DFT results

Mn2TiS4 (C2/m)
functional: HSE06
calculated minimum direct band gap: 0.73 eV

C15H10N2O (P-1)
functional: r²SCAN+rVV10
carbon 2p occupation number per atom: 2.7
occupied C 2p band centre relative to the VBM: -4.49 eV
hydrogen 1s occupation number per atom: 0.7
occupied H 1s band centre relative to the VBM: -5.21 eV
oxygen 2p occupation number per atom: 4.1
occupied O 2p band centre relative to the VBM: -4.24 eV

GeV4S8 (#119)
functional: r2SCAN
shear modulus μ: 46.1 GPa
elastic modulus: 111 GPa
Poisson's ratio: 0.21
density ρ: 3.77 g cm⁻³
bulk modulus: 63.7 GPa
universal anisotropy: 0.11
measured: GeV4S8 (F-43m): bulk modulus = 105 GPa (give or take 4, at room temperature, by x-ray diffraction under pressure, on a powder); GeV4S8 (orthorhombic, Imm2): density = 3.953 g/cm³ (4 K, X-ray density)

Hf6ZrTi2 (#191)
functional: r2SCAN
real relative permittivity (n² − k²) at 633 nm: 4.1
imaginary permittivity ε″ at 633 nm: 24

Ta2Co3Ni3 (Pmmm)
functional: r2SCAN
K0: 251 GPa

CsNa2SbBr6 (#146)
functional: r²SCAN+rVV10
cesium 5p occupation number per atom: 6.0
occupied Cs 5p band centre relative to the VBM: -6.99 eV
antimony 5s occupation number per atom: 2.0
occupied Sb 5s band centre relative to the VBM: -7.37 eV
antimony 5p occupation number per atom: 2.1
bromine 4p occupation number per atom: 5.5

KAu3Sn3 (#59)
functional: r2SCAN
width of the hyperbolic frequency range: 0.00 eV
average interband contribution to Im(ε) in the 800–2500 nm range: 44

CsLiReBr6 (P-31c)
functional: r²SCAN+rVV10 shifted to the HSE06 gap
ordinary index no at 589 nm (E ⊥ c): 1.96
refractive index n in the crystallographic c direction at λ = 589 nm: 1.93